Simulation summary

crystal  space group  system  theory  result  expt.
r-BN  R3m  -2% uniaxial strain along [11-20]  HSE06  calculated smallest direct gap 6.138 eV  BN (hexagonal (layered), P63/mmc): smallest direct gap 6.42 eV (film, 300 K, photocurrent excitation spectroscopy)
wurtzite CdSe  P63mc  -  HSE06  calculated smallest direct gap 1.530 eV  band gap 1.74 eV (hexagonal)
B3PAsSb  P3m1  -2.25% biaxial strain in the (0001) plane, other dimensions held  HSE06  calculated smallest direct gap 2.628 eV; energy relative to the unstrained cell 17.64 meV/atom; mean in-plane stress, positive in tension -9.146 GPa  -
MgSbO2F  P21/m  +1% uniaxial strain along [001]  r²SCANh  calculated smallest direct gap 4.876 eV  -
Be2 Cd2 Mg1 Te5  I-4m2  +3.38% shear strain between [001] and [110]  HSE06  calculated smallest direct gap 2.423 eV  -
AgAuCl4 (silver tetrachloroaurate)  C2/c  +2% biaxial strain in the (001) plane  HSE06+D3(BJ)  calculated smallest direct gap 2.014 eV; energy relative to the unstrained cell 0.943 meV/atom; mean in-plane stress, positive in tension 0.298 GPa  -
Cs1 F1 H2 Mg1  P4/mmm  -  HSE06  calculated smallest direct gap 3.977 eV; hole mass (harmonic mean over directions) 0.597 m_e  -
In1 Li5 O4  C2/m  -  HSE06  calculated smallest direct gap 3.917 eV  -
Cs1 F6 Rb1 S1  P3m1  -  HSE06  calculated smallest direct gap 5.938 eV  -
Au1 S2 Y1  R-3m  -  GW (G₀W₀@PBEsol)  calculated smallest direct gap 3.591 eV  -
Al1 Cd1 Ga1 Se3 Te1  P1  +3% biaxial strain in the (100) plane, other dimensions held  r²SCAN  calculated smallest direct gap 1.979 eV  -
SrGaAlS4  P4/nbm  -  LAK  calculated smallest direct gap 3.800 eV  -
Al1 B2 N3  Imm2  at 20 GPa  WC  calculated smallest direct gap 3.213 eV  -
As7 Ga5 In2  R3m  -  PBE0  calculated smallest direct gap 1.271 eV  -
CTe2 (carbon ditelluride)  R-3c  -  r²SCAN+rVV10  calculated smallest direct gap 1.343 eV  -
CaZn2P2  P-3m1  +3% biaxial strain in the (0001) plane, other dimensions held  TASK  calculated smallest direct gap 1.585 eV  -
Al6 As1 P2 Sb3  P3m1  +3% biaxial strain in the (11-20) plane, other dimensions held  HSE06  calculated smallest direct gap 0.766 eV; energy relative to the unstrained cell 22.29 meV/atom; mean in-plane stress, positive in tension 4.406 GPa  -
ordered In0.8Ga0.2Sb  Imm2  -1.2% biaxial strain in the (001) plane  TPSSh  calculated smallest direct gap 0.178 eV  unstrained In0.8Ga0.2Sb (alloy, F-43m): band gap 0.23 eV (polycrystal, 300 K, electrical and optical)
LiTiPtAl  F-43m  -  HSE06  calculated smallest direct gap 2.152 eV  -
Se2 Sr1  C2/c  on the lattice of SrS2  HSE06  calculated smallest direct gap 1.327 eV  -
Ba2 O5 Y2  C2/m  -  r²SCAN  calculated smallest direct gap 3.509 eV  -
Al5 As1 In1 Sb5  P3m1  -1.5% biaxial strain in the (11-20) plane  HSE06  calculated smallest direct gap 1.148 eV; energy relative to the unstrained cell 4.884 meV/atom; mean in-plane stress, positive in tension -1.806 GPa  -
Cd1 S3 Te1 Zn3  P3m1  -  HSE06  calculated smallest direct gap 1.132 eV  -
Ag2 Li1 S4 Sb1  I-4  +1% uniaxial strain along [110]  r²SCAN  calculated smallest direct gap 1.148 eV  -